Calculations on Cs₅Cl₄I (P4/mmm) with PET-OMAD-S (machine-learned potential) yield a formation energy of -1.8 eV/atom.
Calculations on NbIr (P4/mmm) with DFT-PBEsol yield a lattice constant a of 2.839 Å, a lattice constant c of 3.859 Å, a density of 15.22 g/cm³ and a mean distance to the nearest neighbour of 2.785 Å. Experimentally, it has a = 2.848, c = 3.863 Å (diffraction) and a density of 15.2 g/cm³ (L1_0).
Calculations on MgPb₃Se₂Te₂ (P3m1) with PET-OMat-S (machine-learned potential) (remark: without LO-TO splitting) yield a highest zone-center phonon frequency of 256 cm-1.
Calculations on SrGa₂Se₄ (Cccm) with GLLB-SC yield a mean electron effective mass of 0.39 m_e.
With DFT-PBEsol, we obtain for CdZnS₂ (P3m1) a lowest optical phonon at the zone centre (negative if imaginary) of 56.55 cm⁻¹.
Calculations on TiO₂ (P3₂21) with DFT-PBE (remark: without LO-TO splitting) yield a highest zone-center phonon frequency of 953 cm-1. When TiO2 (rutile, P42/mnm) is measured, the highest zone-centre phonon is 826 cm⁻¹ (Raman-active B2g mode).
Calculations on FeNiTi₂O₆ (R3) with PET-OMat-S (machine-learned potential) yield a lowest optical phonon at the zone centre (negative if imaginary) of 155.7 cm⁻¹.
With DFT (LDA), we obtain for KLaTi2O6 (P4/mmm) a formation energy of -3.5 eV/atom.